Calculations on cotunnite-type CaH2 in Pnma, orthorhombic with PBE+D3 yield a cell length a of 5.795 angstrom, a unit-cell edge length b of 3.519 angstrom and a c-axis length of 6.678 angstrom. Experimentally, it has a = 5.945, b = 3.592, c = 6.805 Å (powder X-ray diffraction, on the paper's own axes).
Calculations on kesterite Cu2ZnSnS4 with r²SCAN0 yield a cell length a of 5.424 angstrom and a c-axis length of 10.810 angstrom. Experiment gives it a = 5.425, c = 10.867 Å (powder X-ray diffraction).
Calculations on CuHg(SeO3)2 in P2_1/c, monoclinic with vdW-DF-cx yield a cell length a of 7.599 angstrom, a unit-cell edge length b of 10.443 angstrom, a c-axis length of 7.358 angstrom and a ∠(a, c) of 94.20 deg.
With MS2, we obtain for niggliite (PtSn) a cell length a of 4.153 angstrom and a c-axis length of 5.433 angstrom. When PtSn (P63/mmc) is measured, a = 4.1, c = 5.43 Å (NiAs type, composition may deviate from nominal).
Calculations on rock-salt LiCl with optB88-vdW yield a cell length a of 5.105 angstrom. Experimentally, it has a = 5.13 Å (cF8).
With rVV10, we obtain for PbBi2S4 in Pnma, orthorhombic a cell length a of 11.921 angstrom, a unit-cell edge length b of 4.144 angstrom and a c-axis length of 14.771 angstrom. In experiments on it, a = 11.742, b = 4.081, c = 14.522 Å (diffraction, on the paper's own axes).
With optB86b-vdW, we obtain for NaB3O5 in P2_1/c, monoclinic a cell length a of 8.869 angstrom, a unit-cell edge length b of 11.133 angstrom, a c-axis length of 12.125 angstrom and a ∠(a, c) of 89.78 deg.
Calculations on L12 ScAl3 with optB86b-vdW yield a cell length a of 4.090 angstrom. In experiments on ScAl3 (Pm-3m), a = 4.1 Å (Cu3Au type).
With LAK, we obtain for δ-Ni2Si a cell length a of 5.039 angstrom, a unit-cell edge length b of 3.724 angstrom and a c-axis length of 7.081 angstrom. In experiments on Ni2Si (Pnma), a = 5.009 Å (powder, X-ray diffraction, on the paper's own axes).
With rVV10, we obtain for Pd2Ga in Pnma, orthorhombic a cell length a of 5.657 angstrom, a unit-cell edge length b of 4.125 angstrom and a c-axis length of 7.940 angstrom. Experiment gives it a = 5.483, b = 4.056, c = 7.786 Å (295 K, diffraction, on the paper's own axes).
With DFT-PBE, we obtain for α-Na2B4O7 a cell length a of 6.624 angstrom, a unit-cell edge length b of 8.785 angstrom, a c-axis length of 10.655 angstrom, an angle between the b and c axes of 93.29 deg and a ∠(a, c) of 94.32 deg.
With optB86b-vdW, we obtain for beta-tungsten oxide (W10O29) a cell length a of 12.110 angstrom, a unit-cell edge length b of 3.796 angstrom, a c-axis length of 23.759 angstrom and a ∠(a, c) of 94.44 deg. In the lab, W10O29 (P2/m) shows a = 12.08, b = 3.782, c = 23.62 Å (polycrystal, powder X-ray diffraction, on the paper's own axes).